Computed values

We ran PBE on LaAgSTe (No. 14) ((010) plane strained biaxially by -0.8%) and found that its longest center-to-vertex distance in the La coordination polyhedron is 3.026 Å and its strain perpendicular to the (010) plane is 0.692 %.

We ran r²SCAN+D3(BJ) on 1T-hafnium ditelluride and found that its bulk elastic modulus is 26 GPa.

When intermetallic K₂Cd₃Ga₃ (No. 160) is calculated with PBEsol, the ρ is 5.516 g/cm3, the lattice parameter a is 5.101 Å and the average distance from the Cd site to its 14 nearest neighbors is 3.337 Å.

We ran PBE on PbMoO3 (Pm-3m) (at 20 GPa) and found that its cell volume per atom is 12 Å³/atom.

When an ultrathin sheet of Hf₂ZrS₂Se₄ (+1.5% in-plane uniaxial strain perpendicular to the shortest lattice vector) is calculated with LDA (remark: doubtful), the ionization energy is 5.9 eV.

When InAlSb2 (P3m1) is calculated with PBEsol, the transverse elastic wave velocity in the polycrystal is 2.185 km/s and the Debye characteristic temperature from elastic data is 228.8 K.

Experiment gives unstrained SrSnO3 (Pnma) a volume of 13.07 Å³/atom (diffraction). When strontium stannate (No. 127) ((001) plane strained biaxially by -2.25%) is calculated with MACE-MPA-0+D3(BJ) (machine-learned potential), the cell volume per atom is 13 Å³/atom.

When PbSi₂C₂Sn (No. 44) (at 3 GPa) is calculated with r2SCAN, the ρ is 6.418 g/cm3, the mean distance to the closest neighbouring atom is 2.067 Å and the average distance from the Pb site to its 2 nearest neighbors is 2.853 Å.

When the calcium vanadium iron oxide Ca₂VFeO₅ (No. 9) is calculated with r2SCAN, the calculated E_CBM − E_VBM over the mesh k-points only (may exceed the true Eg, taken as 0 if below 0.1 eV) is 0.55 eV.

We ran LDA on rocksalt tin antimonide (No. 225) (-1% [111] uniaxial strain) (remark: doubtful: the k-mesh, or the interpolation on it, may be too coarse) and found that its DOS near EF (about ±0.2 eV) is 0.427 states/eV per atom and its mean Fermi speed is 13.84 10⁵ m/s.

We ran PBE on TaTi3Si4 (Pmmm) (-0.5% biaxial strain in the (100) plane) and found that its longest center-to-vertex distance in the Ti coordination polyhedron is 2.912 Å and its strain perpendicular to the (100) plane is 0.472 %.

When MnFe5Co (Cm) is calculated with MEAM (force field), the G_Hill is 78.57 GPa and the E_Hill is 205.0 GPa.

We ran PBEsol on GeSiN₂O (No. 4) (remark: doubtful) and found that its direction-averaged hole mass mh (harmonic mean) is 7.779 m_0.

We ran SevenNet-l3i5 (machine-learned potential) on Na₄MgTe₂Cl₂ (No. 139) and found that its cell volume per atom is 26 Å³/atom.

When HgMnSSe (No. 160) is calculated with PET-OMat-S (machine-learned potential), the bulk elastic modulus is 17 GPa.

Experiment gives unstrained LiAuS (Fddd) a volume of 18.69 Å³/atom (153 K, diffraction). We ran PBE on the lithium gold sulfide LiAuS (No. 70) ((100) plane strained biaxially by +2%) and found that its cell volume per atom is 20 Å³/atom.

When alumina (No. 148) ((0001) plane strained biaxially by -1.5%) is calculated with PBEsol, the direction-averaged hole mass mh (harmonic mean) is 1.792 m_0, the strain energy per atom is 6.935 meV atom⁻¹ and the average in-plane normal stress (+ tensile, − compressive) is -8.367 GPa.

When SrPbTi2O6 (P4/mmm) is calculated with PBEsol, the cell volume per atom is 12 Å³/atom.

When the tantalum vanadium sulfide Ta₃VS₁₀ (No. 8) is calculated with r²SCAN+rVV10 (remark: doubtful: it includes the strain energy of another functional's geometry), the formation enthalpy is -0.7 eV per atom.

When unstrained Ta2O5 (Pmmm) is measured, the volume is 12.73 Å³/atom (diffraction). We ran MACE-MPA-0+D3(BJ) (machine-learned potential) on Ta2O5 (Cmmm) (-0.8% biaxial strain in the (001) plane) and found that its cell volume per atom is 14 Å³/atom.

We ran WC on an ultrathin sheet of GeSb₂Se₂Te₂ (+2.25% uniaxial strain along the shortest lattice vector, other dimensions fixed) (remark: doubtful) and found that its ionization energy is 5.9 eV.

We ran PBE+D3+SOC on matlockite-type SrFBr ([001]–[110] shear strain: +1.8%) and found that its calculated Eg^dir is 4.998 eV.

When zincblende aluminum phosphide (No. 216) (-1.5% [110] uniaxial strain) is calculated with LDA, the minimum optical phonon frequency ω_min at the Γ point (imaginary modes negative) is 445.7 cm⁻¹.

We ran LDA on tungsten trisulfide (No. 191) and found that its formation enthalpy is -0.2 eV per atom.